Computed values

beta-sodium disulfide (P6₃/mmc) | r2SCAN | ΔH_f: -1.01 eV per atom; vs measured: formation enthalpy -398 kJ/mol (powder, 298.15 K, experimental value quoted from the National Bureau of Standards tables)
B2 GaNi | PBE | unit-cell edge length a: 2.921 angstrom; vs measured: a = 2.887 Å
trigonal platinum diselenide (P3̄m1) | r2SCAN+rVV10 | ΔH_f: -0.44 eV per atom
yttrium iron garnet (YIG), on the r2SCAN+U structure | HSE06 (remark: on the structure from r²SCAN+U) | optical dielectric constant: 4.60; vs measured: electronic permittivity 5 (garnet, approximate value)